Calculated properties

- In3Al4P4As3 (R3m, #160), at 2 gigapascals: r2SCAN+D4 mean atomic volume 22.9 Å^3/atom
- PdNi2InSb (palladium nickel indium antimonide) (P3m1, #156), at 7.5 gigapascals: PBEsol mean atomic volume 15.3 Å^3/atom
- HfV3Ru4 intermetallic (P4/mmm, #123): PBEsol mean atomic volume 14.0 Å^3/atom
- Cu3Au-type Ni3Sn, (001) biaxial strain, ε = +3%: HSE12 mean atomic volume 12.7 Å^3/atom [measured: unstrained Ni3Sn (Pm-3m): volume 13.03 Å³/atom (diffraction)]
- C49 hafnium digermanide, -1% uniaxial deformation along [001]: MACE-MPA-0 (machine-learned potential) mean atomic volume 17.8 Å^3/atom [measured: unstrained HfGe2 (Cmcm): volume 18.03 Å³/atom (diffraction)]
- 2H-TaS2 (P63/mmc), +1.5% uniaxial strain along [11-20]: r2SCAN+D3(BJ)-ATM mean atomic volume 19.6 Å^3/atom [measured: unstrained TaS2 (P63/mmc): volume 19.18 Å³/atom (diffraction)]
- Cs4IrO4 (C2/m): MACE-MPA-0 (machine-learned potential) mean atomic volume 26.2 Å^3/atom
- ordered Sc0.75Al0.25N (I4/mmm, #139), at 5 gigapascals: PET-OMat-S (machine-learned potential) mean atomic volume 10.6 Å^3/atom
- Ba2AgSb (barium silver antimonide) (R3m, #160): WC mean atomic volume 41.9 Å^3/atom
- ordered Al0.4In0.2Ga0.4As (Cm, #8): HSE06 mean atomic volume 23.9 Å^3/atom
- zirconium disulfide (R-3m, #166), (0001) biaxial strain, ε = +3%: r2SCAN+rVV10 mean atomic volume 24.3 Å^3/atom
- RuW3CN3 (P-6m2, #187): BEEF-vdW mean atomic volume 10.4 Å^3/atom
- ordered Mg0.25Cd0.25Zn0.5 (I-4m2, #119): PET-OMat-S (machine-learned potential) mean atomic volume 18.5 Å^3/atom
- K2AgIrCl6 (potassium silver iridium chloride) (P-3m1, #164): r2SCAN mean atomic volume 27.8 Å^3/atom
- Ag2HgGeS4 (I-42m), -1% biaxial strain in the (001) plane: PET-OMAD-S (machine-learned potential) mean atomic volume 22.3 Å^3/atom
- ordered Cs0.4K0.6Cl0.2I0.8 (Immm, #71): HSE06 mean atomic volume 48.7 Å^3/atom
- LaZr2Ir2 intermetallic (I4/mmm, #139), at 2 gigapascals: PBEsol mean atomic volume 21.9 Å^3/atom
- K3SbTe3 (R3m, #160): MACE-MPA-0 (machine-learned potential) mean atomic volume 41.4 Å^3/atom [measured: K3SbTe3 (P213): volume 40.09 Å³/atom (diffraction)]
- Al2GeSe (I-42d), +1% biaxial strain in the (001) plane: LDA mean atomic volume 23.4 Å^3/atom
- ordered AgGaSe0.5S0.5Te (C2, #5): WC mean atomic volume 26.2 Å^3/atom
- CoSi (Pnma), -0.5% uniaxial strain along [010]: SevenNet-0 (machine-learned potential) mean atomic volume 11.8 Å^3/atom
- YKSTe (R3m): MACE-MPA-0 (machine-learned potential) mean atomic volume 31.8 Å^3/atom
- KRb3Br3ClF4 (Amm2): PBEsol mean atomic volume 25.2 Å^3/atom
- Ca3Mg3Ag5Au intermetallic (Cm, #8): PET-OMat-S (machine-learned potential) mean atomic volume 23.0 Å^3/atom